Task: estimate the DFT (PBEsol) result for a neutral Br-site vacancy (site 2 of 3) in Li2TlMnBr6 (P-1, No. 2) (30-atom supercell, referenced to the pure elements).
Answer: defect formation energy 1.05 eV

As measured, UO2 (Fm-3m) has an ordered moment of 1.74 μB (fluorite, for U, 5 K).
Q: What does DFT-LDA give for fluorite urania?
A: The largest spin moment on one atom is 1.751 μB.

Q: What does PET-OMat-S (machine-learned potential) give for BaAuZnGa2 (I-4m2) (remark: without LO-TO splitting)?
A: The top optical phonon is 152 cm-1.

Task: estimate the HSE06 hybrid DFT result for a neutral Al-site vacancy (next to 6 Al and 6 Cu) in NiCu2Al2 (R3m, No. 160) (35 atoms/cell).
Answer: density of states within about 0.4 eV of the Fermi level 0.302 states/eV per atom

Task: estimate the PET-OMAD-S (machine-learned potential) result for a neutral Hg-site vacancy (site 4 of 4) in ordered Mg0.2Hg0.8Se0.2Te0.8 (Imm2, No. 44) (30-atom supercell, referenced to the pure elements).
Answer: defect formation energy 1.69 eV

Task: estimate the HSE06+D3 result for a nanosheet of ordered PtS0.75Se1.25 (Cm, No. 8) (thickness 1 layer).
Answer: calculated smallest direct gap 2.187 eV

Task: estimate the r2SCAN meta-GGA result for Pt substituting for Sb in Cu3SbSe4 (I-42m) (1 in 4).
Answer: substitution energy 0.46 eV

Q: What does MACE-MPA-0 (machine-learned potential) give for a neutral As-site vacancy (4-fold site) in BaPt2As2 (I4/mmm, No. 139) (30-atom supercell, referenced to the pure elements)?
A: The defect formation energy is 1.08 eV.

Q: What does PET-MAD-S 1.6+D3(BJ) (machine-learned potential) give for ordered KInAs0.5P0.5 (P-1, No. 2)?
A: The transverse speed of sound in a polycrystal is 1.424 km/s and the elastic Debye temperature is 155.1 K.

Q: What does GFN1-xTB (tight binding) give for neutral Si on the Ge site (site 5 of 6) in Ge6Si5C (Pm, No. 6) (72 atoms/cell)?
A: The density of states within about 0.4 eV of the Fermi level is 0.112 states/eV per atom.

Q: What does r2SCAN meta-GGA give for an IrCo2NiGa4(11-20) slab (R-3m, No. 166) (film thickness 4.1 Å)?
A: The net moment is 0.40 μB/atom.

Task: estimate the HSE06 hybrid DFT result for LaTiNO2 (I212121, No. 24).
Answer: calculated widest gap near the Fermi level 2.319 eV and calculated gap between filled and empty levels 2.319 eV